Simulation summary

FePI in Pmn21 by revPBE (remark: without LO-TO splitting) => ω_max(Γ) 387 cm-1
Ta2O5 in Pmmn, +1.5% biaxial strain in the (001) plane by GGA-PBEsol (remark: without LO-TO splitting) => ω_max(Γ) 932 cm-1
hexagonal perovskite cesium magnesium trichloride, -3.6% biaxial strain in the (0001) plane by GGA-PBE (remark: without LO-TO splitting) => ω_max(Γ) 365 cm-1
ZnPbSeTe in R3m by PET-OMAD-S (machine-learned potential) (remark: without LO-TO splitting) => ω_max(Γ) 168 cm-1
Sn2SSe in R-3m, -2% biaxial strain in the (10-10) plane by PET-OMAD-S (machine-learned potential) (remark: without LO-TO splitting) => ω_max(Γ) 177 cm-1
BaCaNb2O6 in P4/mmm by MACE-MPA-0 (machine-learned potential) (remark: without LO-TO splitting) => ω_max(Γ) 620 cm-1
SnSi2Ge3 in I-4m2, +3% biaxial strain in the (001) plane by r²SCAN (remark: without LO-TO splitting) => ω_max(Γ) 375 cm-1
matlockite-type BaFCl in P4/nmm by GGA-PBEsol (remark: without LO-TO splitting) => ω_max(Γ) 283 cm-1
PbZrBa2O6 in I4/m by GGA-PBEsol (remark: without LO-TO splitting) => ω_max(Γ) 720 cm-1
HgTe (mercuric telluride) in P3221 by GGA-PBE (remark: without LO-TO splitting) => ω_max(Γ) 167 cm-1 [observed: HgTe (zinc blende, F-43m): highest zone-centre phonon 116 cm⁻¹ (film, 1.5 K, resonant Raman scattering)]
rock-salt InN in Fm-3m, -2.25% biaxial strain in the (001) plane by GFN1-xTB (tight binding) (remark: without LO-TO splitting) => ω_max(Γ) 300 cm-1 [observed: InN (F-43m): highest zone-centre phonon 457 cm⁻¹ (film, Raman scattering)]
NbSc2BaO6 in R32 by MACE-MPA-0 (machine-learned potential) (remark: without LO-TO splitting) => ω_max(Γ) 735 cm-1
AgF2H in R-3m by GGA-PBE (remark: doubtful; without LO-TO splitting) => ω_max(Γ) 1566 cm-1
Hf2N2S in P63/mmc, -1.5% biaxial strain in the (0001) plane by GGA-PBEsol (remark: without LO-TO splitting) => ω_max(Γ) 655 cm-1
PbLiH3 in Pm-3m by PET-MAD-S 1.6 (machine-learned potential) (remark: without LO-TO splitting) => ω_max(Γ) 1130 cm-1
4H-germanium by LDA (remark: without LO-TO splitting) => ω_max(Γ) 292 cm-1 [observed: Ge (diamond cubic, Fd-3m): highest zone-centre phonon 300.5 cm⁻¹ (300 K, micro-Raman spectroscopy)]
SnHf3S8 in P-3m1 by rVV10 (remark: without LO-TO splitting) => ω_max(Γ) 341 cm-1
wurtzite indium(III) arsenide in P63mc, -1% biaxial strain in the (11-20) plane by GGA-PBEsol (remark: without LO-TO splitting) => ω_max(Γ) 214 cm-1 [observed: InAs (P63mc): highest zone-centre phonon 217.2 cm⁻¹ (nanostructure, 78 K, Raman scattering)]
Ga2NAs in P-4m2, +3.38% shear strain between [100] and [001] by revPBE (remark: without LO-TO splitting) => ω_max(Γ) 430 cm-1
W2ZnMgO8 in P2, +3% biaxial strain in the (001) plane, other dimensions held by GGA-PBE (remark: without LO-TO splitting) => ω_max(Γ) 847 cm-1
Al3AsSb2 in Imm2, -3% biaxial strain in the (001) plane by GGA-PBE (remark: without LO-TO splitting) => ω_max(Γ) 346 cm-1
CrSi2 (chromium disilicide) in P6422, -1.5% biaxial strain in the (0001) plane by GGA-PBE (remark: without LO-TO splitting) => ω_max(Γ) 477 cm-1 [observed: CrSi2 (P6222): highest zone-centre phonon 456 cm⁻¹ (the highest Raman-active mode, at 295 K, by Raman spectroscopy, on a single crystal)]
HgCd2S3 in I-4m2 by GGA-PBEsol (remark: without LO-TO splitting) => ω_max(Γ) 282 cm-1
BaH2GeO4 in I-42d by SevenNet-l3i5 (machine-learned potential) (remark: without LO-TO splitting) => ω_max(Γ) 1354 cm-1
SnHfSrPbO6 in Pmmm, at 9 GPa by GGA-PBE (remark: without LO-TO splitting) => ω_max(Γ) 844 cm-1
sphalerite zinc telluride, +0.8% biaxial strain in the (001) plane by GGA-PBEsol (remark: without LO-TO splitting) => ω_max(Γ) 180 cm-1 [observed: unstrained ZnTe (zinc blende, F-43m): highest zone-centre phonon 177 cm⁻¹ (single crystal, 300 K, off-resonance Raman)]
V7Ta3C6 in P-62m by PET-MAD-S 1.6 (machine-learned potential) (remark: without LO-TO splitting) => ω_max(Γ) 627 cm-1
Zr2HfN3 in P-3m1 by GGA-PBEsol (remark: without LO-TO splitting) => ω_max(Γ) 531 cm-1
BiSbS3, sheet, +2.4% biaxial strain in its plane by LDA (remark: without LO-TO splitting) => ω_max(Γ) 265 cm-1
ordered Cd0.5Zn0.5O in R3m by GGA-PBE (remark: without LO-TO splitting) => ω_max(Γ) 513 cm-1
Ga4TeSeS2 in P3m1, +2% uniaxial strain along [1-100] by PBE+D3(BJ) (remark: without LO-TO splitting) => ω_max(Γ) 327 cm-1
PdIrTi6 in P-6m2 by SevenNet-l3i5 (machine-learned potential) (remark: without LO-TO splitting) => ω_max(Γ) 212 cm-1